Simulation summary

[r2SCAN] BaCu2Se2 (#139): computed band gap = 0.65 eV; vs lab value: BaCu2Se2 (Pnma): band gap = 1.63 eV (diffuse reflectance)
[HSE06] sphalerite zinc telluride: computed band gap = 2.00 eV; vs lab value: band gap = 2.2 eV (cubic, 298 K)
[GLLB-SC] MgZnSiO4 (C2/m): computed band gap = 6.02 eV
[r2SCAN] Zr2SiO3 (#187): computed band gap = 0.00 eV
[vdW-DF2] CuTaO3 (#167): computed band gap = 0.81 eV; vs lab value: band gap = 2.23 eV (powder, diffuse reflectance)
[HSE06] Ta2S5 (Pbam), at 3 GPa: computed band gap = 1.07 eV
[HSE06@PBE] hafnium(IV) silicate (HfSiO4) (#65), at 6 GPa: computed band gap = 3.80 eV; vs lab value: HfSiO4 (amorphous) at ambient pressure: band gap = 6.0 eV
[LDA] Cu4CoNiSn2 (#38), uniaxial strain ∥ [001]: +2.4%: computed band gap = 0.00 eV